First-principles data

tetragonal Hf₅C₄N in I4/m
functional: HSE
calculated band gap: 0.0 eV

tetragonal La₂Rh₄CuSn₃ in P4̄m2, neutral interstitial Sn, 30-atom cell, μi = μi(pure element)
functional: r2SCAN+SOC
remark: doubtful: it includes the strain energy of another functional's geometry
formation energy: 0.1 eV

WTe2 in Pmn21, sheet, 1 layer
functional: rev-vdW-DF2
work function: 4.6 eV
experiment: WTe2 (Pmn21): work function 4.9 eV ((001) face, laser ARPES)

tetragonal Ir₂CuO₆ in P4₂/mnm
functional: SOGGA
remark: doubtful: it includes the strain energy of another functional's geometry
formation energy: -0.7 eV per atom

TiNbWAl in F-43m, neutral W-on-Ti antisite, 32-atom cell, from the pure elements
functional: LDA
remark: doubtful: it includes the strain energy of another functional's geometry
formation energy: 1.3 eV

tetragonal ordered Mg₀.₂₅Cd₀.₂₅Hg₀.₂₅Zn₀.₂₅S in I4̄
functional: HSE
mean electron effective mass: 0.19 electron masses

orthorhombic ordered GaP₀.₂₅As₀.₂₅Sb₀.₅ in Pmm2, neutral As on the Ga site (next to 2 P and 2 Sb), 32-atom supercell
functional: r²SCAN
mean outward shift of the defect site's first shell of neighbours: 0.100 Å
largest shift of a host atom: 0.281 Å

monoclinic ordered AgAlS₀.₅Te₁.₅ in C2, P-for-S substitution, substitution level 1/6
functional: vdW-DF3-opt2
remark: doubtful: it includes the strain energy of another functional's geometry
substitution energy: 1.7 eV

tetragonal Pd₂Cu₂InSn in I4mm, (100) face, 3.8 Å thick
functional: BEEF-vdW
remark: doubtful: it includes the strain energy of another functional's geometry
surface energy: 0.9 J/m²

triclinic Zr₂Ni₂P₃ in P1̄, Pd-for-Ni substitution (site 1 of 2), substitution level 1/8
functional: HSE
density of states within about 0.4 eV of the Fermi level: 0.293 states/eV per atom

MgMo2Si2 in P4/mbm, W substituting for Mo, 1 in 12
functional: r2SCAN+SOC
density of states within about 0.4 eV of the Fermi level: 0.190 states/eV per atom

cubic TiCu₂ in Fd3̄m, vanadium-for-Ti substitution, substitution level 1/8
functional: PBEsol+DMFT
largest lasting moment of a d shell in the paramagnet: 3.175 μB
largest instantaneous moment of a d shell: 3.408 μB

BaOsTeO6 in P312, neutral O interstitial, 27-atom cell
functional: r²SCAN
net spin moment of the cell: 2 μB
largest spin moment on one atom: 0.574 μB

rhombohedral NaGdSe₂ in R3̄m, (112̄0) face, 8.3 Å thick
functional: HSEsol
largest spin moment on one atom: 7.040 μB

D024 TiPd3 in P63/mmc, Li substituting for Pd (site 2 of 2), 1 in 36
functional: GGA-PBEsol
density of states within about 0.4 eV of the Fermi level: 0.550 states/eV per atom

monoclinic ordered Cd₀.₂₅Zn₀.₇₅S in Cm, (010) face, 9.6 Å thick
functional: GGA-PBEsol
ionization potential: 6.1 eV

hexagonal YFe₆Si₆ in P6/mmm
functional: GGA-PBEsol
density of states within about 0.4 eV of the Fermi level: 0.791 states/eV per atom
spin polarisation near the Fermi level: -48.63 %
shear modulus (Hill average): 113.3 GPa
Young's modulus (Hill average): 286.4 GPa
elastic constant C11: 338.1 GPa
elastic constant C12: 146.7 GPa

SnSbTe3 in P21/m
functional: rVV10
density of states within about 0.4 eV of the Fermi level: 0.495 states/eV per atom

monoclinic Ag₃Cu₄ in Cm, (010) face, 6.9 Å thick
functional: vdW-DF3-opt2
remark: doubtful: it includes the strain energy of another functional's geometry
surface energy: 1.4 J/m²

orthorhombic MnSn₂SbO₈ in Cmmm, neutral Sb on the Sn site, 24-atom supercell
functional: HSE
density of states within about 0.4 eV of the Fermi level: 0.063 states/eV per atom
spin polarisation near the Fermi level: 97.12 %
net spin moment of the cell: 8.997 μB
largest spin moment on one atom: 4.034 μB

Zn3Sb2 in P-1, (100) surface, 4.2 Å film
functional: WC
electron affinity: 3.2 eV

orthorhombic Ca₂CuNiSi₄ in Imm2
functional: GGA-PBEsol
density of states within about 0.4 eV of the Fermi level: 0.287 states/eV per atom
shear modulus (Hill average): 45.70 GPa
Young's modulus (Hill average): 115.8 GPa
highest zone-centre vibration of the computed cell: 369.5 cm⁻¹
energy of mixing from CaNiSi2 and CaCuSi2 in the P63/mmc structure: -10.09 meV/atom
Poisson's ratio (Hill average): 0.267

trigonal Mg₂SiO₄ in P3̄m1
functional: r2SCAN+SOC
calculated widest gap near the Fermi level: 5.615 eV
calculated gap between filled and empty levels: 5.615 eV
experiment: Mg2SiO4 (forsterite, Pnma): band gap 8.8 eV

orthorhombic RuCo₄Al₅ in Cmmm
functional: GGA-PBEsol
volume: 12 Å³ per atom